Calculated properties

Q: What does SevenNet-l3i5+D3(BJ) (machine-learned potential) give for rhombohedral MgHgSeTe (R3m) (remark: without LO-TO splitting)?
A: The highest Γ-point phonon frequency is 262 cm^-1.

Task: estimate the SevenNet-l3i5 (machine-learned potential) result for monoclinic cadmium metastannate (Cm) (remark: without LO-TO splitting).
Answer: highest Γ-point phonon frequency 614 cm^-1

Q: What does PET-OMat-S (machine-learned potential) give for Cu3Au-type Au₃Pd (uniaxial ε_[001] = +3%, ε⊥ = 0) (remark: without LO-TO splitting)?
A: The highest Γ-point phonon frequency is 146 cm^-1.

Q: What does MACE-MPA-0 (machine-learned potential) give for rhombohedral SnSi₄C₅ (R3m) (remark: without LO-TO splitting)?
A: The highest Γ-point phonon frequency is 822 cm^-1.

Task: estimate the DFT-LDA result for a 2D slab of TiSSe (remark: without LO-TO splitting).
Answer: highest Γ-point phonon frequency 378 cm^-1

Task: estimate the PET-OMat-S+D3(BJ) (machine-learned potential) result for hexagonal GaBNP (P6̄m2) (biaxial ε∥ = -1%, (0001) plane) (remark: without LO-TO splitting).
Answer: highest Γ-point phonon frequency 1007 cm^-1

Q: What does SevenNet-0 (machine-learned potential) give for cubic PbHfO3 (Pm-3m) (remark: without LO-TO splitting)?
A: The highest Γ-point phonon frequency is 538 cm^-1.

In the lab, unstrained LiC (Immm) shows a highest zone-centre phonon of 1872 cm⁻¹ (powder, Raman at room temperature).
Task: estimate the DFT (PBEsol) result for orthorhombic LiC (Immm) (biaxial ε∥ = +1.2%, (001) plane) (remark: without LO-TO splitting).
Answer: highest Γ-point phonon frequency 1878 cm^-1